According to GFN1-xTB (tight binding), trigonal SnTiNb2S8 (tin titanium niobium sulfide) (space group No. 156) (remark: doubtful: it relaxed to a cell whose proportions differ from the given one's by over 8%) has an electronic density of states near the Fermi level (within about 0.4 eV) of 0.778 states/eV per atom.
At the DFT (PBE) level, monoclinic Ta3VSe10 (tantalum vanadium selenide) (space group No. 6) (at 5 GPa) shows an electronic density of states near the Fermi level (within about 0.4 eV) of 0.443 states/eV per atom.
According to DFT (PBE), monoclinic Ge3Pt8Si5 (space group No. 6) (+4.5% shear strain between [010] and [100]) has an electronic density of states near the Fermi level (within about 0.4 eV) of 0.253 states/eV per atom.
According to DFT (PBE), monoclinic Pt4PdNi3Si8 (platinum palladium nickel silicide) (space group No. 6) (-1.6% biaxial strain in the (001) plane) has an electronic density of states near the Fermi level (within about 0.4 eV) of 0.268 states/eV per atom.
According to DFT-LDA, tetragonal intermetallic In5TlBi6 (space group No. 115) (remark: doubtful) has an electronic density of states near the Fermi level (within about 0.4 eV) of 0.269 states/eV per atom.
According to DFT-LDA, B3N2Sb (space group C2/m) has an electronic density of states near the Fermi level (within about 0.4 eV) of 0.107 states/eV per atom.
According to DFT (PBE), tetragonal Ca3S4Te3Zr2 (space group No. 107) (remark: doubtful) has an electronic density of states near the Fermi level (within about 0.4 eV) of 0.238 states/eV per atom.
According to DFT (PBE), hexagonal intermetallic La7Ir3 (space group No. 186) has an electronic density of states near the Fermi level (within about 0.4 eV) of 1.110 states/eV per atom.
At the r2SCAN meta-GGA level, monoclinic intermetallic Mg10Al3In (space group No. 8) shows an electronic density of states near the Fermi level (within about 0.4 eV) of 0.345 states/eV per atom.
At the r2SCAN meta-GGA level, monoclinic Pt5Ni3Si8 (platinum nickel silicide) (space group No. 6) (at 4.5 GPa) shows an electronic density of states near the Fermi level (within about 0.4 eV) of 0.259 states/eV per atom.
At the DFT (PBE) level, tetragonal CuMnSb (copper manganese antimonide) (space group No. 119) shows an electronic density of states near the Fermi level (within about 0.4 eV) of 0.397 states/eV per atom and a maximum atom-resolved spin moment of 3.830 Bohr magnetons. In experiments on CuMnSb (F-43m), the ordered moment is 3.8 μB (single crystal, for Mn, single-crystal neutron diffraction at low temperature).
At the DFT (PBE) level, hexagonal Ge2Pd6Si (space group No. 190) shows an electronic density of states near the Fermi level (within about 0.4 eV) of 0.237 states/eV per atom and an energy relative to the P-62m ordering with 50% unlike pairs of 31.82 meV/atom.
At the r2SCAN meta-GGA level, orthorhombic As3B2In (space group No. 36) (at 16 GPa) shows an electronic density of states near the Fermi level (within about 0.4 eV) of 0.195 states/eV per atom.
At the DFT (PBE) level, Co5Ag6Cu (space group P3m1) (-3.6% biaxial strain in the (10-10) plane) shows an electronic density of states near the Fermi level (within about 0.4 eV) of 0.782 states/eV per atom, a spin polarization near EF of -61.90 %, a maximum atom-resolved spin moment of 1.779 Bohr magnetons and an average in-plane normal stress (+ tensile, − compressive) of -8.391 GPa.
According to TPSS, monoclinic Hf2VN3 (hafnium vanadium nitride) (space group No. 11) has an electronic density of states near the Fermi level (within about 0.4 eV) of 0.375 states/eV per atom, a spin polarization near EF of 13.52 % and a maximum atom-resolved spin moment of 1.283 Bohr magnetons.
At the DFT (PBEsol) level, monoclinic intermetallic Au10CdSn (space group No. 5) (+0.75% biaxial strain in the (001) plane) shows an electronic density of states near the Fermi level (within about 0.4 eV) of 0.288 states/eV per atom, an energy relative to the unstrained structure of 0.802 meV/atom and an average in-plane normal stress (+ tensile, − compressive) of 1.077 GPa.